Calculated properties

Q: What does r2SCAN meta-GGA give for Co3Zn intermetallic (#166)?
A: The volume is 11 Å³/atom.

Task: estimate the DFT-LDA result for BN (boron nitride) (#42).
Answer: volume 9 Å³/atom
Measurements on BN (F-43m) find a volume of 5.91 Å³/atom (diffraction).

Task: estimate the PET-OMat-S (machine-learned potential) result for ZrIrNi (P21/m).
Answer: volume 16 Å³/atom

Task: estimate the PET-OMAD-S (machine-learned potential) result for Tl3AsSe2S (#8).
Answer: volume 27 Å³/atom